Simulation summary

[r2SCAN+rVV10] Y2BrCl2 (C2/m, monoclinic): calculated band gap = 0.83 eV
[HSE06 hybrid DFT] K2Ba2NpO6 (C2/m, monoclinic): calculated band gap = 4.15 eV
[HSE06 hybrid DFT] C6H13Cl2Fe2NO11 (Cc): calculated band gap = 3.71 eV
[r2SCAN+U] LaCrUO6 (P-31c): calculated band gap = 1.71 eV
[r2SCAN meta-GGA] MgZn2CrN4 (Pmn2_1, orthorhombic): calculated band gap = 1.40 eV
[HSE06 hybrid DFT] CsHgBr3 (Pm-3m, cubic): calculated band gap = 0.00 eV [experiment: CsHgBr3 (trigonal noncentrosymmetric, P32): band gap 3.0 eV (powder, UV-vis diffuse reflectance)]
[HSE06 hybrid DFT] Pd8Bi2Se (C2/m, monoclinic): calculated band gap = 0.00 eV
[r2SCAN meta-GGA] TiV4Fe5 (P4/mmm, tetragonal): calculated band gap = 0.00 eV
[HSE06 hybrid DFT] RbSrLaBr6 (P-31c, trigonal): calculated band gap = 5.73 eV
[HSE06 hybrid DFT] Li5Cr2N5 (P-1, triclinic): calculated band gap = 0.77 eV
[HSE06 hybrid DFT] Ba4Np3S10 (I4/mmm, tetragonal): calculated band gap = 2.41 eV
[HSE06 hybrid DFT] FrAuH2 (R-3m, rhombohedral): calculated band gap = 4.04 eV